At the GGA-PBE level, Co$_2$ZrSi$_2$ (cobalt zirconium silicide) (space group I4/mmm) shows a lattice constant a of 3.743 Å, a c-axis lattice parameter of 9.666 Å, a calculated density of 6.507 g/cm^3 and a mean nearest-neighbor separation of 2.374 Å.
According to GGA-PBE, SnGeSi$_2$O$_8$ (space group P1) (+1% equibiaxial strain in (001)) has a lattice constant a of 5.198 Å, a b lattice parameter of 5.209 Å, a c-axis lattice parameter of 7.397 Å, a calculated density of 3.113 g/cm^3, a mean nearest-neighbor separation of 1.691 Å and a minimum distance from Sn to its nearest neighbors of 1.954 Å.
According to PBE+D3(BJ), SnReS$_3$Se (space group P3m1) has a lattice constant a of 3.438 Å, a c-axis lattice parameter of 11.84 Å, a calculated density of 6.576 g/cm^3, a mean nearest-neighbor separation of 2.519 Å, a minimum distance from Sn to its nearest neighbors of 2.566 Å and a distance from Sn to its farthest first-shell neighbor of 2.695 Å.
At the r²SCAN level, α-Ag$_3$VO$_4$ (-2.25% equibiaxial strain in (001)) shows a lattice constant a of 9.855 Å, a b lattice parameter of 4.873 Å, a c-axis lattice parameter of 10.41 Å, a calculated density of 6.427 g/cm^3, a mean nearest-neighbor separation of 1.907 Å and a minimum distance from Ag to its nearest neighbors of 2.161 Å. In experiments on Ag3VO4 (C2/c), a = 10.176, b = 4.978, c = 10.214 Å (single crystal, 100 K, single-crystal X-ray diffraction, on the paper's own axes).
According to GGA-PBEsol, Ti$_7$NbN$_8$ (titanium niobium nitride) (space group C2/m) (under uniaxial strain of -2% in the [100] direction) has a lattice constant a of 19.24 Å, a b lattice parameter of 3.002 Å, a c-axis lattice parameter of 5.210 Å, a calculated density of 5.983 g/cm^3, a mean nearest-neighbor separation of 2.092 Å and a minimum distance from N to its nearest neighbors of 2.069 Å.
At the GGA-PBEsol level, AuAlTe$_2$ (gold aluminum telluride) (space group P3m1) (-2.4% equibiaxial strain in (0001)) shows a lattice constant a of 4.321 Å, a c-axis lattice parameter of 7.266 Å, a calculated density of 6.771 g/cm^3, a mean nearest-neighbor separation of 2.624 Å, a minimum distance from Al to its nearest neighbors of 2.563 Å and a distance from Al to its farthest first-shell neighbor of 2.732 Å.
At the GGA-PBEsol level, Au2In3Sb (space group R3m) shows a lattice constant a of 4.649 Å, a c-axis lattice parameter of 23.01 Å, a calculated density of 9.946 g/cm^3, a mean nearest-neighbor separation of 2.830 Å, a minimum distance from Sb to its nearest neighbors of 2.857 Å and a distance from Sb to its farthest first-shell neighbor of 2.869 Å.
According to GGA-PBEsol, InGa$_2$N$_3$ (indium gallium nitride) (space group P3m1) (under uniaxial strain of +2.4% in the [1$\bar{1}$00] direction) has a lattice constant a of 3.343 Å, a c-axis lattice parameter of 8.098 Å, a calculated density of 6.383 g/cm^3, a mean nearest-neighbor separation of 1.970 Å, a minimum distance from N to its nearest neighbors of 1.919 Å and a distance from N to its farthest first-shell neighbor of 2.167 Å.
According to GGA-PBE, Sr2PtTeO6 (space group I4/m) has a lattice constant a of 5.760 Å, a c-axis lattice parameter of 8.371 Å, a calculated density of 7.103 g/cm^3, a mean nearest-neighbor separation of 2.186 Å, a minimum distance from Sr to its nearest neighbors of 2.624 Å and a distance from Sr to its farthest first-shell neighbor of 2.880 Å.
According to r²SCAN, Nb$_2$CN (space group P4/mmm) (+0.5% equibiaxial strain in (001)) has a lattice constant a of 3.160 Å, a c-axis lattice parameter of 4.433 Å, a calculated density of 7.945 g/cm^3, a mean nearest-neighbor separation of 2.216 Å, a minimum distance from C to its nearest neighbors of 2.216 Å and a distance from C to its farthest first-shell neighbor of 2.235 Å.
According to GGA-PBEsol, Sc$_2$Y$_2$AlN$_5$ (scandium yttrium aluminum nitride) (space group R3m) (external pressure of 20 GPa) has a lattice constant a of 3.139 Å, a c-axis lattice parameter of 38.22 Å, a calculated density of 5.572 g/cm^3, a mean nearest-neighbor separation of 2.187 Å, a minimum distance from Sc to its nearest neighbors of 2.188 Å and a distance from Sc to its farthest first-shell neighbor of 2.201 Å.
At the GGA-PBEsol level, Mo$_3$InSe$_3$ (molybdenum indium selenide) (space group P6$_3$/m) shows a lattice constant a of 8.745 Å, a c-axis lattice parameter of 4.478 Å, a calculated density of 7.162 g/cm^3, a mean nearest-neighbor separation of 2.692 Å, a minimum distance from Mo to its nearest neighbors of 2.589 Å and a distance from Mo to its farthest first-shell neighbor of 2.710 Å. In experiments on it, a = 8.881 Å.
According to PBE+U, TbNiO3 (space group Pnma) has a lattice constant a of 5.610 Å, a b lattice parameter of 7.520 Å and a c-axis lattice parameter of 5.232 Å.
According to GGA-PBEsol, Mn (space group Im$\bar{3}$m) (external pressure of 6 GPa) has a lattice constant a of 2.737 Å, a calculated density of 8.897 g/cm^3, a mean nearest-neighbor separation of 2.370 Å and a d$_{min}$(Mn–any atom) of 2.370 Å. Measurements on Mn (cubic) at ambient pressure find a density of 7.3 g/cm³.
According to r²SCAN, ordered Hg$_{0.5}$Zn$_{0.5}$S (space group Cm) (-0.75% equibiaxial strain in (010)) has a lattice constant a of 14.66 Å, a b lattice parameter of 3.998 Å, a c-axis lattice parameter of 9.550 Å, a calculated density of 6.094 g/cm^3, a mean nearest-neighbor separation of 2.403 Å and a minimum distance from S to its nearest neighbors of 2.336 Å.
According to GGA-PBEsol, ordered Zr$_{0.25}$Ti$_{0.75}$Si (space group Pm) (+3.6% equibiaxial strain in (001)) has a lattice constant a of 5.238 Å, a b lattice parameter of 3.794 Å, a c-axis lattice parameter of 6.402 Å, a calculated density of 4.532 g/cm^3, a mean nearest-neighbor separation of 2.549 Å and a minimum distance from Ti to its nearest neighbors of 2.581 Å.
At the GGA-PBEsol level, Cd$_3$ZnS$_2$Se$_2$ (space group Cmm2) shows a lattice constant a of 8.222 Å, a b lattice parameter of 8.282 Å, a c-axis lattice parameter of 5.835 Å, a calculated density of 5.221 g/cm^3 and a mean nearest-neighbor separation of 2.443 Å.
According to GGA-PBEsol, CoNiCu (space group I4mm) (+0.5% uniaxial strain along [110]) has a lattice constant a of 2.469 Å, a c-axis lattice parameter of 10.55 Å, a calculated density of 9.353 g/cm^3, a mean nearest-neighbor separation of 2.426 Å, a minimum distance from Cu to its nearest neighbors of 2.469 Å and a distance from Cu to its farthest first-shell neighbor of 2.521 Å.
At the GGA-PBEsol level, the Fe-Co-Ni compound Fe$_2$CoNi$_2$ (space group I4mm) (under uniaxial strain of -1.2% in the [001] direction) shows a lattice constant a of 2.439 Å, a c-axis lattice parameter of 17.88 Å, a calculated density of 8.996 g/cm^3, a mean nearest-neighbor separation of 2.431 Å, a minimum distance from Co to its nearest neighbors of 2.419 Å and a distance from Co to its farthest first-shell neighbor of 2.517 Å.
According to rVV10, PbBi$_2$S$_2$Te$_2$ (space group R$\bar{3}$m) has a lattice constant a of 4.317 Å, a c-axis lattice parameter of 40.67 Å, a calculated density of 7.167 g/cm^3 and a mean nearest-neighbor separation of 3.049 Å. In experiments on PbBi2S2Te2 (R-3m), a = 4.23, c = 39.83 Å (21-layer polytype). In experiments on PbBi2S2Te2 (aleksite, trigonal), the density is 7.8 g/cm³ (calculated from X-ray cell).
According to GGA-PBEsol, HfZr$_2$NbO$_8$ (hafnium zirconium niobium oxide) (space group Pmm2) (under uniaxial strain of -1.5% in the [100] direction) has a lattice constant a of 3.508 Å, a b lattice parameter of 3.592 Å, a c-axis lattice parameter of 10.23 Å, a calculated density of 7.493 g/cm^3, a mean nearest-neighbor separation of 2.052 Å and a minimum distance from Hf to its nearest neighbors of 2.047 Å.
At the GGA-PBEsol level, CuZr (space group Pm-3m) (+2% biaxial strain in the (111) plane) shows a lattice constant a of 3.249 Å, a calculated density of 7.503 g/cm^3, a mean nearest-neighbor separation of 2.742 Å, a minimum distance from Cu to its nearest neighbors of 2.742 Å, a distance from Cu to its farthest first-shell neighbor of 2.837 Å and an ε$_⊥$ (normal to the (111) plane) of -1.836 %. Measurements on unstrained CuZr (amorphous) find a density of 7.3 g/cm³. Measurements on unstrained CuZr (Pm-3m) find a = 3.262 Å (experimental value quoted from Pearson's handbook).
According to GGA-PBEsol, ordered PtSb$_{0.5}$As$_{0.5}$ (space group P$\bar{6}$m2) has a lattice constant a of 4.033 Å, a c-axis lattice parameter of 5.438 Å, a calculated density of 12.72 g/cm^3, a mean nearest-neighbor separation of 2.677 Å, a minimum distance from As to its nearest neighbors of 2.681 Å and a distance from As to its farthest first-shell neighbor of 2.681 Å.
At the GGA-PBE level, Er$_2$MnGe$_3$ (erbium manganese germanide) (space group Fddd) shows a lattice constant a of 8.462 Å, a b lattice parameter of 14.72 Å and a c-axis lattice parameter of 15.39 Å.
According to GGA-PBE, Al$_3$SbAs$_2$ (space group P3m1) has a lattice constant a of 4.171 Å, a c-axis lattice parameter of 10.23 Å, a calculated density of 3.797 g/cm^3, a mean nearest-neighbor separation of 2.515 Å, a minimum distance from As to its nearest neighbors of 2.483 Å and a distance from As to its farthest first-shell neighbor of 2.530 Å.
At the DFT-LDA level, D03 TaW$_3$ shows a lattice constant a of 6.311 Å, a calculated density of 19.36 g/cm^3 and a mean nearest-neighbor separation of 2.733 Å.
At the GGA-PBEsol level, Sn$_2$GeSeTe$_2$ (space group P3m1) shows a lattice constant a of 4.269 Å, a c-axis lattice parameter of 10.58 Å, a calculated density of 6.410 g/cm^3 and a mean nearest-neighbor separation of 2.941 Å.
At the PBE+U level, SrV2F8 (space group C2/m) shows a lattice constant a of 6.491 Å, a b lattice parameter of 9.813 Å, a c-axis lattice parameter of 4.032 Å and a lattice parameter β (conventional cell) of 97.80 °.
At the GGA-PBEsol level, the Au-Cu-Ni-Sn compound Au$_3$CuNi$_2$Sn$_2$ (space group Amm2) (under uniaxial strain of -3.6% in the [100] direction) shows a lattice constant a of 3.945 Å, a b lattice parameter of 5.724 Å, a c-axis lattice parameter of 11.53 Å, a calculated density of 12.87 g/cm^3, a mean nearest-neighbor separation of 2.570 Å and a minimum distance from Sn to its nearest neighbors of 2.560 Å.
According to r²SCAN, Zr$_2$CSi (space group Pmmn) has a lattice constant a of 3.325 Å, a b lattice parameter of 5.167 Å, a c-axis lattice parameter of 7.576 Å, a calculated density of 5.677 g/cm^3 and a mean nearest-neighbor separation of 2.382 Å.
According to GGA-PBE, NiHgZn2 (space group P4/mmm) has a lattice constant a of 2.913 Å, a c-axis lattice parameter of 7.477 Å, a calculated density of 10.21 g/cm^3 and a mean nearest-neighbor separation of 2.616 Å.
At the r²SCAN level, Cd6SeSTe4 (space group P3) ([1-100] axis strained uniaxially by +2.4%) shows a lattice constant a of 7.918 Å, a c-axis lattice parameter of 7.337 Å, a calculated density of 5.502 g/cm^3, a mean nearest-neighbor separation of 2.693 Å, a minimum distance from S to its nearest neighbors of 2.559 Å and a distance from S to its farthest first-shell neighbor of 2.612 Å.